Q: What does HSE06 give for K3MgO12P3Zn2 (C2, monoclinic)?
A: The calculated min. direct gap is 6.190 eV.

Task: estimate the HSE06 result for ZnWS4 (C2/c).
Answer: calculated min. direct gap 0.469 eV

Q: What does MS0 give for Cd3MgS4 (R-3m, rhombohedral)?
A: The calculated min. direct gap is 1.254 eV.

Q: What does HSE06 give for InAlWO6 (P-31c) (-2.4% biaxial strain in the (11-20) plane)?
A: The calculated min. direct gap is 4.378 eV.

Q: What does BEEF-vdW give for C34H28N4 (C2/m) (at 3 GPa)?
A: The calculated min. direct gap is 0.912 eV.

Task: estimate the HSE06 result for Hg2Cd3SSe4 (R3m) (on the lattice of Hg2Zn3SSe4).
Answer: calculated min. direct gap 0.847 eV

Q: What does HSE06 give for Ca4HfO8Pt (P2/m, monoclinic) (under biaxial strain of -4.5% in the (010) plane)?
A: The calculated min. direct gap is 2.761 eV and the median energy of optical transitions is 10.27 eV.

Q: What does DD-PBE0 give for C14H12Ag2F6N4S4 (P-1, triclinic)?
A: The calculated min. direct gap is 3.837 eV.

Q: What does PBEsol+D3(BJ) give for Mg2CdZnTe4 (I-42m) (+1% biaxial strain in the (001) plane)?
A: The calculated min. direct gap is 1.563 eV.

Q: What does revTPSS give for HgPbSTe (R3m)?
A: The calculated min. direct gap is 0.425 eV.

Task: estimate the HSE06 result for CdCs4H2Sb2Zn (Pm, monoclinic) (-0.5% [001] uniaxial strain).
Answer: calculated min. direct gap 1.927 eV

Q: What does PBEsol give for AgAsF4 (Pmn21)?
A: The calculated min. direct gap is 2.246 eV.

Task: estimate the HSE06 result for AlTe6Y3 (R-3, rhombohedral) (under 2 GPa).
Answer: calculated min. direct gap 1.667 eV

Q: What does r²SCAN0 give for BeMgS6Zn4 (Cm, monoclinic) (+2% [100] uniaxial strain)?
A: The calculated min. direct gap is 4.792 eV.

Task: estimate the HSE06+D3 result for perfluoropentacene (C2/m, monoclinic) (under 4 GPa).
Answer: calculated min. direct gap 3.054 eV
Experiment gives C22F14 (P21/c) a band gap of 2.5 eV (film, 10 nm).

Q: What does MS1 give for GePdS4 (P2/m, monoclinic) (in the unit cell of PdGeSe4)?
A: The calculated min. direct gap is 1.195 eV.

Q: What does mTASK give for AlGaS2Se (Cmc21, orthorhombic)?
A: The calculated min. direct gap is 3.811 eV.

Task: estimate the B3LYP result for AgHgKS2 (C2/m, monoclinic).
Answer: calculated min. direct gap 1.542 eV

Q: What does rSCAN give for SbSc3Se2Te4 (Pm, monoclinic)?
A: The calculated min. direct gap is 0.818 eV.

Task: estimate the HSE06 result for MgSSe4Zn4 (R3m, rhombohedral) ((10-10) biaxial strain, ε∥ = +1.5%, ε⊥ = 0).
Answer: calculated min. direct gap 2.425 eV

Q: What does PBEsol+D3 give for post-perovskite magnesium metasilicate ((001) biaxial strain, ε∥ = -3%, ε⊥ = 0)?
A: The calculated min. direct gap is 5.780 eV.
Experiment gives unstrained MgSiO3 (enstatite, Pbca) a band gap of 8.8 eV (300 K, normal-incidence specular reflectance).

Q: What does DD-r²SCANH give for dolomite C2CaMgO6 (R-3, rhombohedral) (uniaxially strained by +1.6% along [11-20], zero transverse strain)?
A: The calculated min. direct gap is 10.28 eV.

Task: estimate the DD-RSH-CAM result for As2PbS4 (R-3m, rhombohedral).
Answer: calculated min. direct gap 1.281 eV

Q: What does MS2 give for N8Si3Sn3 (C2, monoclinic)?
A: The calculated min. direct gap is 1.776 eV.